Crystal; Space group; System; Theory; Volume per atom [Å^3/atom]; experimental value
Cs2I6Po; Fm-3m, no. 225; -; r2SCAN meta-GGA; 48.0; volume 45.52 Å³/atom (diffraction)
Mo5Nb2; C2/m, no. 12; -3% biaxial strain in the (001) plane; r2SCAN meta-GGA; 15.7; -
ZrTa3C4; C2/m; -1.6% uniaxial strain along [100]; r2SCAN meta-GGA; 11.5; -
HfMgTi3Zr3; P3m1, no. 156; -; SOGGA; 19.9; -